Computed values

formula & space group & case & lab value & theory & remark & result \\
\hline
Al2HfF8 & #12 & -2% (010) biaxial strain & - & PBEsol & - & hole mass (harmonic mean over directions) 1.924 m_e; energy relative to the unstrained cell 7.101 meV/atom; mean in-plane stress, positive in tension -3.812 GPa \\
CaPdAgSn2 & F222 & F222 order & - & PBEsol & - & formation energy -0.48 eV per atom \\
Sn3Au2In2 & #139 & - & - & HSE06 & - & calculated band gap 0.00 eV \\
Ga2In3PSb4 & #44 & - & - & r2SCAN & - & formation energy -0.22 eV per atom \\
SnNi4U & #216 & - & - & optB88-vdW & doubtful: the cells may be in different spin or electronic states, so their differences needn't come from the stated change & net magnetic moment 0.00 μB per atom \\
Mo3WNb3 & #42 & uniaxial strain ε = -2.25% along [010] & - & r2SCAN & - & density of states within about 0.2 eV of the Fermi level 0.570 states/eV per atom; energy relative to the unstrained cell 6.148 meV/atom; uniaxial stress, positive in tension -5.356 GPa \\
HfZr3Ti3Ga & P3m1 & - & - & PBEsol & - & volume 19.1 Å³ per atom \\
Cu4Pt5Co & #123 & - & - & EAM (force field) & - & volume 12.8 Å³ per atom \\
In7P2As3Sb2 & R3m & - & - & PET-OMat-S (machine-learned potential) & - & formation energy -0.17 eV per atom \\
PtOsBaO6 & #163 & - & - & MACE-MPA-0 (machine-learned potential) & - & lowest optical phonon at the zone centre (negative if imaginary) 42.87 cm⁻¹ \\
CuAuRb2Se2 & #12 & - & - & PBEsol & - & volume 33.3 Å³ per atom \\
RuZrSi & #189 & - & a = 6.684, c = 3.672 Å & r2SCAN & - & lattice constant a 6.679 Å; lattice constant c 3.696 Å; density 7.689 g/cm³; mean distance to the nearest neighbour 2.578 Å; shortest distance from Ru to another atom 2.463 Å \\
CoCu5Al & I4mm & - & - & GAM & - & net magnetic moment 0.25 μB per atom \\
InGaAl2Sb4 & P222 & - & - & r2SCAN & - & volume 24.5 Å³ per atom \\
LuGaB2O6 & R-3 & -1.5% biaxial strain in the (0001) plane & - & r2SCAN & - & volume 9.8 Å³ per atom \\
Co3MnLa2P4 & #115 & - & - & SevenNet-0 (machine-learned potential) & - & lowest optical phonon at the zone centre (negative if imaginary) 63.64 cm⁻¹ \\